HfGeO4 (hafnium germanate) [#88] | GLLB-SC | mean electron effective mass: 0.48 m_e
BaSr2TiWO8 [#160] | PBEsol (remark: doubtful) | hole mass (harmonic mean over directions): 1.545 m_e
VS2 (vanadium disulfide), nanosheet, -1.5% uniaxial strain along the shortest lattice vector | PBE | net magnetic moment: 0.31 μB/atom
CdZnSSe [#25] | PBE | mean electron effective mass: 0.10 m_e
ordered Si0.5Ge0.5 [#156], ε_biax = +1.5% in the (0001) plane, all other strains zero | PBEsol (remark: without LO-TO splitting) | highest zone-center phonon frequency: 459 cm-1; vs measured: Si0.5Ge0.5 (diamond-type random alloy, Fd-3m): highest zone-centre phonon = 490 cm⁻¹ (film, 300 K, Raman scattering)
pyrochlore cadmium osmate | PET-OMAD-S (machine-learned potential) | volume: 11.9 Å³/atom
ordered In0.5Ga0.5S [#187] | PBE+D3(BJ) (remark: without LO-TO splitting) | highest zone-center phonon frequency: 343 cm-1
ordered Sc0.5Ga0.5N [#115], uniaxial [100] strain of +3% | PET-OMat-S (machine-learned potential) | volume: 13.4 Å³/atom
Ga2Al3P4As [R3m] | PET-OMAD-S (machine-learned potential) | lowest optical phonon at the zone centre (negative if imaginary): 52.08 cm⁻¹
NbW6 [#12] | PET-OMAD-S (machine-learned potential) | formation energy: -0.02 eV/atom
Ni2In-type Cu2In, at 5 gigapascals | PBEsol | density of states within about 0.2 eV of the Fermi level: 0.186 states/eV per atom
ordered Hf0.5Zr0.5O2 [#4], ε_biax = +1.6% in the (100) plane, all other strains zero | revPBE | mean electron effective mass: 1.48 m_e
ordered Mg0.5Zn0.5O [#65], ε_biax = +1.6% in the (001) plane, all other strains zero | rigid-ion Morse (force field) | energy relative to the unstrained cell: 4.430 meV/atom | mean in-plane stress, positive in tension: 3.475 GPa
VNi5Co4 [#123] | PET-OMat-S (machine-learned potential) (remark: without LO-TO splitting) | highest zone-center phonon frequency: 242 cm-1
Ba3Zr2SnO9 [#65], at 10 gigapascals | r2SCAN | lattice constant a: 5.800 Å | lattice constant b: 17.40 Å | lattice constant c: 4.119 Å | density: 6.849 g/cm³ | mean distance to the nearest neighbour: 2.214 Å | mean distance from the Zr site to its 6 nearest neighbours: 2.061 Å
Pt3PdGe2Si2 [#6], -0.75% equibiaxial strain in (010) | r2SCAN | lattice constant a: 5.632 Å | lattice constant b: 3.659 Å | lattice constant c: 6.066 Å | density: 11.87 g/cm³ | mean distance to the nearest neighbour: 2.441 Å | shortest distance from Pt to its first shell of neighbours: 2.391 Å
PbPdO2 [Imma] | r2SCAN (remark: doubtful) | density of states within about 0.2 eV of the Fermi level: 0.025 states/eV per atom
Cs2FeGaS4 [#5], -3% equibiaxial strain in (001) | WC (remark: doubtful) | mean electron effective mass: 3.52 m_e
Tl2PbSe3 [C2/m] | PBEsol | mean distance from the Pb site to its 4 nearest neighbours: 2.980 Å
ZnCdGaAl3O8 [R3m], +1.5% biaxial strain in the (0001) plane | r2SCAN | volume: 10.4 Å³/atom
ordered Ba0.75Sr0.25Te [#221], uniaxial [110] strain of +2% | PBE | hole mass (harmonic mean over directions): 0.368 m_e
LuCo3Ag2 [P6/mmm] | PBE | net magnetic moment: 0.68 μB/atom
MnNbVO6 [R3] | PBE+U | largest spin moment on one atom: 4.650 μB
CoAuAl3 [#156], uniaxial [0001] strain of -2% | LDA | calculated band gap: 0.00 eV